DFT results

## In$_{2}$AlAs$_{2}$Sb in Imm2
PET-OMat-S (machine-learned potential) results
remark: without LO-TO splitting
top zone-centre optical mode: 316 cm-1

## Ca$_{2}$GaSbO$_{6}$ in P4/mmm
HSE06 hybrid DFT results
computed direct gap E$_{g}$,dir: 3.287 eV

## NaBrF$_{2}$ in R$\bar{3}$m
GW (G0W0@PBE) results
computed direct gap E$_{g}$,dir: 6.829 eV

## CdZnSe$_{2}$ in R3m
DFT (PBEsol) results
VRH shear modulus G: 20.21 GPa
VRH-averaged elastic modulus E: 54.22 GPa
elastic stiffness c11: 86.62 GPa
elastic stiffness c12: 41.38 GPa
elastic stiffness c13: 38.97 GPa

## Ag$_{2}$Na$_{2}$Cl$_{3}$Br in Pmm2, +2.4% biaxial strain in the (001) plane
PET-OMAD-S (machine-learned potential) results
E(ε) − E(0): 4.079 meV per atom
average in-plane stress (σ$_{xx}$ + σ$_{yy}$)/2 (tensile > 0): 1.219 GPa

## CsRbSbTlCl$_{6}$ in F$\bar{4}$3m
DFT (PBEsol) results
min. optical phonon freq. at Γ (imag. as negative): -49.68 cm-1

## ScInGaN3 in P3m1, +2.25% uniaxial strain along [1-100]
DFT (PBE) results
min. optical phonon freq. at Γ (imag. as negative): 87.22 cm-1

## FeCoPtNi in Pm, -2.25% uniaxial strain along [100], other dimensions held
r2SCAN meta-GGA results
magnetic moment: 1.45 μ_B/atom
observed: unstrained Fe0.25Co0.25Ni0.25Pt0.25 (alloy, Fm-3m): saturation moment per atom 1.456 μB (50 K, isothermal magnetization curve)